[HLE17] cadmium manganese sulfide (Cd₂MnS₃) (P6₃mc) (remark: not the ground state): calculated bandgap = 2.08 eV
[r²SCAN] wurtzite-stannite Cu₂CdSiS₄, on the lattice of MnCu2SiS4 (remark: without LO-TO splitting): highest optical phonon frequency at Γ = 541 1/cm
[PBEsol] platinum copper boride (Pt₂CuB) (P-3m1): D(E) averaged from about 0.2 eV below to about 0.2 eV above EF = 0.210 states/eV per atom, mean Fermi velocity ⟨vF⟩ = 7.206 10⁵ m/s, arithmetic mean of the Voigt and Reuss shear moduli = 40.73 GPa, aggregate Young's modulus Y (VRH) = 114.5 GPa, C11 = 235.7 GPa, C12 = 170.4 GPa
[mBEEF] magnesium hafnium nitride (MgHf₃N) (Pm-3m): volume = 17.2 Å³ per atom
[vdW-DF3-opt2] TlHF2 (R-3m): effective mass of electrons = 0.58 mₑ
[PET-MAD-S 1.6 (machine-learned potential)] intermetallic Ti₃ZrRu₄ (Pmmm): lowest ω_opt(Γ) (< 0 if imaginary) = 91.86 1/cm
[r²SCAN] indium gallium aluminum phosphide (InGaAl₂P₄) (Cm), -3% biaxial strain in the (001) plane: ε(0) = 10.5
[HSE06] beryllium zinc telluride (BeZnTe₂) (I-42d): calculated bandgap = 2.77 eV
[r²SCAN] strontium gadolinium oxide (SrGdO₄) (Cm), on the lattice of SrLaO4: highest spin magnetic moment among all atomic sites = 6.878 Bohr magnetons
[PET-OMAD-S (machine-learned potential)] intermetallic BaCdAl (I4/mmm): lowest ω_opt(Γ) (< 0 if imaginary) = 63.49 1/cm
[PBEsol] CaNi2Zn2 (I4/mmm): compression modulus = 93 GPa
[HISS] intermetallic ZrZn₅ (Cmmm): calculated bandgap = 0.00 eV
[r²SCAN] tungsten zirconium tantalum germanide (WZrTa₂Ge₂) (I4mm), on the lattice of HfZrTa2Ge2: D(E) averaged from about 0.2 eV below to about 0.2 eV above EF = 0.572 states/eV per atom
[HSE06] CsRb2LuI6 (R3) (remark: doubtful: it includes the strain energy of another functional's geometry): ΔHf = -1.69 eV per atom
[PBEsol] ZrKCs₂OBr₅ (I4mm): calculated minimum direct energy gap = 2.778 eV
[PBEsol] ε-elemental iron: volume = 9.8 Å³ per atom; vs lab value: Fe (Im-3m): volume 11.84 Å³/atom (diffraction)
[LDA] L10 MnIr, +0.75% uniaxial strain along [001]: net magnetization = 0.00 μB/atom
[LDA] SiP (P-3m1): volume = 19.7 Å³ per atom; vs lab value: SiP (Cmc21): volume 20.64 Å³/atom (293 K, diffraction)
[PET-OMat-S (machine-learned potential)] intermetallic Ca₂AgCd (P4/mmm): compression modulus = 33 GPa
[r²SCAN+SOC] barium strontium molybdenum oxide (BaSrMo₂O₈) (Pm), +0.8% biaxial strain in the (100) plane: volume = 16.5 Å³ per atom
[WC] intermetallic Ti₂InGa (P4/mmm): ΔHf = -0.36 eV per atom
[HSE06] cesium indium cadmium bromide (CsInCdBr₆) (P312): density = 3.861 g/cc, mean nearest-neighbour (NN) spacing = 2.815 Å, a-axis lattice constant = 7.122 Å, unit-cell parameter c = 8.220 Å, ⟨d⟩ from the In site to its 6 NNs = 2.697 Å
[HSE06] magnesium titanium trioxide (R32): calculated minimum direct energy gap = 3.705 eV; vs lab value: MgTiO3 (geikielite, R-3): band gap 3.7 eV
[evGW0@r²SCAN] Tl2PtCl6 (Fm-3m): calculated bandgap = 4.02 eV
[PBEsol] zinc metagermanate (R-3c): arithmetic mean of the Voigt and Reuss shear moduli = 36.53 GPa, aggregate Young's modulus Y (VRH) = 99.68 GPa, C11 = 238.6 GPa, C12 = 143.5 GPa, C13 = 71.99 GPa
[r²SCAN] Al₂PAs (R3m), +2.25% biaxial strain in the (0001) plane: perpendicular strain ε⊥ along the (0001) normal = -1.060 %
[HSE06] cadmium zinc selenide (Cd₃Zn₄Se₇) (R3): volume = 25.5 Å³ per atom
[SevenNet-l3i5 (machine-learned potential)] MgAs₂O₆ (P-31m), -1.6% uniaxial strain along [11-20]: volume = 10.4 Å³ per atom
[PET-MAD-S 1.6 (machine-learned potential)] Ca₂GeS₃ (P-3m1) (remark: without LO-TO splitting): highest optical phonon frequency at Γ = 317 1/cm
[SOGGA11-X] hafnium trisulphide (P2₁/m), +4.5% uniaxial strain along [010]: calculated bandgap = 3.93 eV; vs lab value: unstrained HfS3 (monoclinic P2_1/m, P21/m): band gap 2.45 eV (single crystal, UV-VIS absorption)
[r²SCAN+SOC] CaTlSbBr3Cl3 (P1): directionally averaged hole effective mass (harmonic mean) = 1.613 mₑ, energy relative to the composition-weighted average of CaTlSbCl₆ and CaTlSbBr₆ in their P312 forms = -0.809 meV atom⁻¹
[r²SCAN] intermetallic CoRh₂Pt (I-4m2), on the lattice of RuRh2Pt: D(E) averaged from about 0.2 eV below to about 0.2 eV above EF = 1.137 states/eV per atom, mean Fermi velocity ⟨vF⟩ = 3.127 10⁵ m/s, spin polarization near EF = -0.79 %, highest spin magnetic moment among all atomic sites = 2.269 Bohr magnetons